Computed values

Within DFT (r2SCAN), InGa2As3 (Cm) is found to have a V/N of 24.6 Å3/atom.
beta-quartz GeO<sub>2</sub> was studied in r²SCAN+D3(BJ), where its V/N equals 16.3 Å3/atom. In experiments on GeO2 (P42/mnm), the volume is 9.21 Å³/atom (diffraction).
rocksalt PbSe was studied in DFT-PBE, where its V/N equals 30.0 Å3/atom. Experimentally, it has a volume of 28.45 Å³/atom (120 K, diffraction).
Ga<sub>2</sub>AlInAs<sub>2</sub>BiSb (Pm) was studied in PBE+D3, where its V/N equals 28.6 Å3/atom.